Simulation summary

Ba2Rh4BiSb3 (P-4m2) by DFT-r2SCAN -> volume 23.7 Å^3/atom
Fe2I8Pd (C2/m) by r²SCAN+U+rVV10 -> volume 38.4 Å^3/atom
NiIr2Se5 (Cmcm) by r²SCAN+rVV10 -> volume 20.9 Å^3/atom
La4PtSe2Te (P2/m) by r²SCAN+rVV10 -> volume 29.6 Å^3/atom
strontium metagermanate (Pm-3m) by DFT-r2SCAN -> volume 11.0 Å^3/atom; vs expt.: SrGeO3 (C2/c): volume 15.91 Å³/atom (293 K, diffraction)
La6YSc (P4/mmm) by DFT-r2SCAN -> volume 35.4 Å^3/atom
chromium sesquiselenide (P-1) by DFT-r2SCAN -> volume 20.4 Å^3/atom; vs expt.: Cr2Se3 (R-3): volume 19.49 Å³/atom (diffraction)
AgS8Ti4 (F-43m) by DFT-r2SCAN -> volume 20.0 Å^3/atom
beta-GeTa3 by DFT-r2SCAN -> volume 17.2 Å^3/atom
HfPd2Y (P4/mmm) by DFT-r2SCAN -> volume 19.9 Å^3/atom
Fr2NaMoBr6 (Fm-3m) by r²SCAN+U+rVV10 -> volume 33.2 Å^3/atom
NOSn2Sr6 (Fm-3m) by r²SCAN+rVV10 -> volume 27.5 Å^3/atom
Br7CeK3 (Cm) by r²SCAN+rVV10 -> volume 35.4 Å^3/atom
Ba2La4O2Sb3 (I4/mmm) by r²SCAN+rVV10 -> volume 30.3 Å^3/atom
CeLiSi2 (Pnma) by DFT-r2SCAN -> volume 20.0 Å^3/atom
BaCa5Sr7 (Imm2) by DFT-r2SCAN -> volume 54.7 Å^3/atom
Au3InSr2Zn4 (P-4m2) by DFT-r2SCAN -> volume 21.6 Å^3/atom
Ba3AuI2 (C2/m) by r²SCAN+rVV10 -> volume 42.1 Å^3/atom
Ta2Pt (Fmmm) by DFT-r2SCAN -> volume 16.9 Å^3/atom
EuNa2O3 (C2/c) by DFT-r2SCAN -> volume 13.8 Å^3/atom
AgTcCl5 (P-1) by r²SCAN+rVV10 -> volume 25.6 Å^3/atom
BaLiO8Ru2 (C2/m) by DFT-r2SCAN -> volume 15.6 Å^3/atom
HfSZr (C2/m) by DFT-r2SCAN -> volume 19.8 Å^3/atom
K3NaSi4 (P21/c) by DFT-r2SCAN -> volume 30.7 Å^3/atom
AsBeNaO4 (I-4) by DFT-r2SCAN -> volume 12.0 Å^3/atom
CaSe4Sr3 (P4/mmm) by r²SCAN+rVV10 -> volume 29.3 Å^3/atom
Al4CuSc5 (P4/mmm) by DFT-r2SCAN -> volume 18.9 Å^3/atom
Au2Pd4Ti3 (P-1) by DFT-r2SCAN -> volume 15.6 Å^3/atom
ErNiSi3 (Cmmm) by DFT-r2SCAN -> volume 15.9 Å^3/atom; vs expt.: volume 16.12 Å³/atom (295 K, diffraction)
GeSnY2Zn (Pmmn) by DFT-r2SCAN -> volume 24.4 Å^3/atom
Ba4InO (Cmcm) by r²SCAN+rVV10 -> volume 36.5 Å^3/atom
Ir3MnO12Rb2 (R-3m) by DFT-r2SCAN -> volume 13.8 Å^3/atom